formula, symmetry, case, functional, remark, result, measured
Hg3AsS4Cl, P63mc, -, rVV10, -, volume 25.1 Å³/atom, -
Zn2CaP2, P-3m1, -, OFR2, -, volume 18.6 Å³/atom, volume = 19.31 Å³/atom (diffraction)
rutile GeO2, P42/mnm, -, "BEEF-vdW, Reuss's bound, as under hydrostatic pressure", -, bulk modulus 188 GPa, bulk modulus = 259 GPa (tetragonal)
coloradoite (mercury telluride), -, -, OFR2, -, isotropic shear modulus 13.3 GPa; isotropic Young's modulus 36.0 GPa; isotropic Poisson's ratio 0.358; elastic constant C11 52.0 GPa; elastic constant C12 37.4 GPa; elastic constant C13 37.4 GPa, "shear modulus = 14.7 GPa, Young's modulus = 39.4 GPa (290 K, Hill average from single-crystal stiffnesses), Poisson's ratio = 0.344 (isotropic average of measured elastic constants), C11 = 54.8 GPa (zincblende, 290 K), C12 = 36.6 GPa (cubic)"
calcite (calcium carbonate), -, -, "r2SCAN+D4, Reuss's bound, as under hydrostatic pressure", -, bulk modulus 81 GPa, "bulk modulus = 76.8 GPa (calcite, isotropic polycrystalline average)"
TbFeO3, Pnma, -, r2SCAN+U, in its own antiferromagnetic order; 4f moments left out, net moment 0.00 μB/atom, -
A15 vanadium-gallium, Pm-3n, -, rVV10, -, lattice constant a 4.799 Å, a = 4.816 Å (A15)
cubic yttrium oxide, -, based on the r2SCAN crystal structure, evGW0, -, calculated least direct gap 6.46 eV, band gap = 5.6 eV (cubic)
D022 titanium trialuminide, -, -, B3LYP, -, energy of formation -0.45 eV/atom, formation enthalpy = -145.2 kJ/mol (from fcc Al and alpha-Ti)
δ-erbium(III) sulfide, P2_1/m, -, AM05, -, lattice constant a 10.005 Å; lattice constant b 3.940 Å; lattice constant c 17.305 Å; cell angle β 98.66 degrees, -
BiTl2P2S7, C2/c, -, r²SCAN, -, volume 26.7 Å³/atom, "volume = 25.30 Å³/atom (175 K, diffraction)"
ZnLi2Ge, F-43m, -, rVV10, -, energy of formation -0.31 eV/atom, -
alpha-quartz-type gallium arsenate, -, -, revTPSS, -, isotropic shear modulus 20.9 GPa; isotropic Young's modulus 50.7 GPa; isotropic Poisson's ratio 0.211; elastic constant C11 45.5 GPa; elastic constant C12 14.5 GPa; elastic constant C13 17.7 GPa, "C11 = 59.3 GPa (by Brillouin spectroscopy, on a single crystal), C12 = 21.1 GPa (single crystal, Brillouin spectroscopy)"
Cr23C6, Fm-3m, -, r2SCAN+D3, -, net moment 0.05 μB/atom, -
EuTiO3, Pm-3m, -, rVV10, -, volume 12.2 Å³/atom, volume = 11.91 Å³/atom (diffraction)
BaNaP3O9, P2_12_12_1, -, r²SCAN, -, cohesive energy 5.38 eV per atom, -
Na3MoO4Cl, P4/nmm, on the r2SCAN structure, LC-ωPBE, -, calculated band gap 11.52 eV, -
ytterbium telluride, Fm-3m, -, vdW-DF-cx, without LO-TO splitting, top optical phonon 125 cm-1, zone-centre TO phonon = 98 cm⁻¹ (IR)
La3Te4, I-43d, -, r2SCAN0, -, volume 32.5 Å³/atom, volume = 31.88 Å³/atom (diffraction)
CdCs2Ge3Se8, P2_12_12_1, -, PBE0, -, volume 34.5 Å³/atom, "volume = 31.10 Å³/atom (293 K, diffraction)"
orthorhombic gadolinium orthoferrite, -, -, BLYP, -, electronic permittivity 11.7, -
B2 cesium iodide, -, after r2SCAN+rVV10 structural relaxation, G₀W₀@r2SCAN, -, calculated least direct gap 6.42 eV, band gap = 6.2 eV
SrHfO3, Pnma, -, r²SCAN, -, lattice constant a 5.795 Å; lattice constant b 8.162 Å; lattice constant c 5.767 Å, "a = 4.069 Å (perovskite, on the paper's own axes)"
gallium arsenide, -, -, r2SCAN0, -, lattice constant a 5.641 Å, a = 5.65 Å (300 K)